First-principles data

According to GFN1-xTB (tight binding), SnGe3 (P-4m2) (+2% uniaxial strain parallel to [110]) has a V/N of 26 Å3/atom. According to DFT (PBEsol), Sn2Cu3Ag3 (Pmm2) (ε_biax = -2% in the (001) plane) has a V/N of 16 Å3/atom. According to PBE+U, olivine sodium manganese phosphate (Pnma) has a V/N of 12 Å3/atom. In the lab, it shows a volume of 11.46 Å³/atom (diffraction). According to PET-OMat-S (machine-learned potential), Rh3MoZr2 (R-3m) (ε_biax = -1.5% in the (0001) plane) has a V/N of 17 Å3/atom. According to DFT (r2SCAN), TiBi2PbO6 (R3) (ε_biax = -1% in the (0001) plane) has a V/N of 15 Å3/atom. According to DFT (PBE), InAuSTe (R3m) has a V/N of 30 Å3/atom. At the DFT (PBEsol) level, SnNbPb2O6 (Pmm2) shows a V/N of 14 Å3/atom. According to DFT (r2SCAN), lanthanum scandate (LaScO3) (P3m1) (external pressure of 16 GPa) has a V/N of 13 Å3/atom. As measured, LaScO3 (Pnma) at ambient pressure has a volume of 13.31 Å³/atom (diffraction).